Calculations on CaCd7O8 [P3m1, trigonal] with GW (G0W0 from HSE06) yield a calculated direct band gap of 1.669 eV.

With hybrid DFT (HSE06), we obtain for RbMgBi [P4/nmm, tetragonal] (under biaxial strain of -0.75% in the (110) plane) a calculated direct band gap of 0.960 eV, an energy difference ΔE with respect to the unstrained lattice of 0.550 meV/atom and an average in-plane stress (tensile positive) of -0.332 GPa.

Calculations on rhenium nitride tetrachloride (ReNCl4) [I4, tetragonal] (at p = 2 GPa) with hybrid DFT (HSE06) yield a calculated direct band gap of 1.979 eV.

Calculations on GaAl2As3 [I-4m2, tetragonal] (+1% uniaxial deformation along [001]) with PBE0 yield a calculated direct band gap of 2.753 eV.

When GeSe (orthorhombic layered, Pnma) is measured, the smallest direct gap is 1.21 eV (300 K, photoreflectance). With hybrid DFT (HSE06), we obtain for germanium(II) selenide (GeSe) [P3m1, trigonal] a calculated direct band gap of 1.429 eV.

With WC, we obtain for KScSe2 [R-3m, rhombohedral] a calculated direct band gap of 1.931 eV.

With HSEsol+SOC, we obtain for Mg2BeSe3 [Cc, monoclinic] (keeping the Mg2BeS3 lattice) a calculated direct band gap of 3.629 eV.

Calculations on AgScGeO4 [I-4, tetragonal] with hybrid DFT (HSE06) yield a calculated direct band gap of 4.035 eV.